First-principles data

NaLi$_2$Sb (space group R3m, rhombohedral) was studied in SG4, where its conduction-band effective mass equals 0.12 mₑ.

Within DFT (LDA), PdPtNi$_2$GeSi (space group P4mm, tetragonal) is found to have a volume per atom of 12.7 A^3/atom.

Within r²SCAN+D3(BJ), InTe (space group Fmm2) is found to have a formation enthalpy of -0.44 eV/atom. In experiments on InTe (I4/mcm), the formation enthalpy is -71.2 kJ/mol (298.15 K, direct synthesis in a calorimetric bomb).

Within PET-OMAD-S (machine-learned potential), In$_2$NP (space group P3m1, trigonal) (at 0.5 GPa) is found to have a volume per atom of 20.0 A^3/atom.

Within DFT (r2SCAN), anti-CdCl2-type diyttrium carbide is found to have a K$_0$ of 66 GPa.

Within hybrid DFT (HSE06), Ti3W5 (space group Cmmm) is found to have a lowest optical-branch frequency at the BZ center (negative for an imaginary mode) of 101.3 cm⁻¹.

Within hybrid DFT (HSE06), RbKNaAs (space group P6$_3$mc, hexagonal) (on the lattice of RbKNaSb) is found to have an average distance from each atom to its closest neighbor of 3.461 angstrom and an average As-site bond length (3 nearest neighbors) of 3.276 angstrom.

Within DFT (r2SCAN), RuSbS (space group P21/c) is found to have an average Ru-site bond length (3 nearest neighbors) of 2.358 angstrom.

Ti$_2$FeIr$_2$PtAl$_2$ (space group P$\bar{4}$m2, tetragonal) was studied in DFT-PBEsol, where its K$_0$ equals 230 GPa.

Within DFT (r2SCAN), B$_5$PAs$_2$Sb$_2$ (space group Imm2, orthorhombic) (remark: doubtful) is found to have a conduction-band effective mass of 0.30 mₑ.

In2Ga3AlP6 (space group P-4m2) was studied in DFT-PBEsol, where its m$_h$* (harmonic average over directions) equals 0.212 mₑ, its Voigt–Reuss–Hill shear modulus equals 43.02 GPa, its Young's modulus (Voigt–Reuss–Hill average) equals 109.1 GPa, its stiffness matrix element C11 equals 143.9 GPa and its stiffness matrix element C12 equals 31.72 GPa.

RuGe$_2$ (space group C2/m, monoclinic) (at 10 GPa) was studied in r²SCAN+SOC, where its volume per atom equals 14.7 A^3/atom.

Within DFT-PBEsol, W$_2$TaMo$_3$ (space group P2/m, monoclinic) is found to have a K$_0$ of 282 GPa.

Within evGW0@r²SCAN, Al2SnSe (space group I-42d) (+1% biaxial strain in the (110) plane) is found to have a calculated bandgap of 1.66 eV.

TaW$_2$MoSi$_8$ (space group Pmmm, orthorhombic) was studied in DFT (r2SCAN), where its intrinsic resistivity at 300 K equals 24.3 μΩ-cm.

Within optPBE-vdW, SrLa$_2$Te$_2$F$_4$ (space group I4/mmm, tetragonal) is found to have a m$_h$* (harmonic average over directions) of 0.490 mₑ, a Voigt–Reuss–Hill shear modulus of 35.73 GPa, a Young's modulus (Voigt–Reuss–Hill average) of 90.80 GPa, a stiffness matrix element C11 of 114.0 GPa and a stiffness matrix element C12 of 47.68 GPa.

Within OFR2, Ta$_2$AuMg (space group P4/mmm, tetragonal) is found to have a density of states within about 0.2 eV of the Fermi energy of 0.735 states/eV per atom and an average band velocity magnitude at E$_F$ of 4.548 10⁵ m/s.

Within DFT-PBEsol, Ca$_4$TeSIBr (space group P2/m, monoclinic) is found to have a longitudinal sound speed in the polycrystalline material of 3.960 km/s, a v$_t$ (polycrystal) of 2.252 km/s and a Debye temperature (elastic) of 246.0 K.

Within DFT-PBEsol, ordered Cd$_{0.5}$Zn$_{0.5}$S$_{0.5}$Se$_{0.5}$ (space group R3m, rhombohedral) is found to have a formation enthalpy of -0.65 eV/atom.

Na2YScS4 (space group P-3m1) was studied in evGW@r²SCAN, where its calculated bandgap equals 4.24 eV.

Within GFN1-xTB (tight binding), W2TiS5Te (space group Cm) is found to have a lowest optical-branch frequency at the BZ center (negative for an imaginary mode) of 73.18 cm⁻¹.

Pt$_3$Ge (space group I4/mcm, tetragonal) was studied in r²SCAN+SOC, where its density of states within about 0.4 eV of the Fermi energy equals 0.351 states/eV per atom.

CoPd$_5$ (space group P$\bar{6}$2m, hexagonal) (+2.25% biaxial strain in the (10-10) plane) was studied in MS-B86bl (remark: doubtful: the cells may be in different spin or electronic states, so their differences needn't come from the stated change), where its net magnetization equals 0.65 μB per atom.

Within HISS, Sr$_2$Mn$_3$As$_2$O$_2$ (space group I$\bar{4}$m2, tetragonal) (remark: doubtful) is found to have a calculated bandgap of 0.37 eV.